Formula	Space group	Method	Cell volume per atom [Å3/atom]	observed
W₃MoSe₈	Pmm2	PBE+D3(BJ)	20	-
copper monoxide (CuO)	P4₂/mmc	PBE+U	11	CuO (C2/c): volume = 10.13 Å³/atom (diffraction)
SnSi₄Ge₅	I4̄m2	PET-OMat-S (machine-learned potential)	23	-
InGaMgO4	R3m	DFT (LDA)	11	-